Simulation summary

* Ti2NbVO8 in C222: PET-OMat-S (machine-learned potential) speed of sound (shear waves, polycrystal) 3.227 km/s, θ<sub>D</sub> from the mean sound velocity 469.1 K
* Ca<sub>3</sub>GeO in #74: DFT-PBEsol volume 20.4 Å3/atom [experimental value: Ca3GeO (Pm-3m): volume = 21.14 Å³/atom (diffraction)]
* W<sub>2</sub>Ta in #69, (001) slab, 20.2-Å-thick slab: DFT-PBEsol vacuum work function 4.88 eV
* CuSeS in Pmn21: PET-OMAD-S (machine-learned potential) compression modulus 84 GPa
* Si<sub>2</sub>CGe in #160: DFT-PBEsol unit-cell parameter a 3.374 angstrom, c-axis lattice parameter 18.09 angstrom, ρ 3.933 g/cm^3, mean nearest-neighbour distance 2.032 angstrom, min. internuclear distance 1.909 angstrom
* WHfO<sub>4</sub> in #31: DFT-PBE calculated band gap 0.00 eV
* Os<sub>2</sub>LuSi<sub>2</sub> in #139, (100) slab, 8.2-Å-thick slab: DFT-PBEsol electronic density of states near the Fermi level (within about 0.2 eV) 0.843 states/eV per atom
* PdAsSe in #198: r2SCAN+rVV10 electronic density of states near the Fermi level (within about 0.4 eV) 0.429 states/eV per atom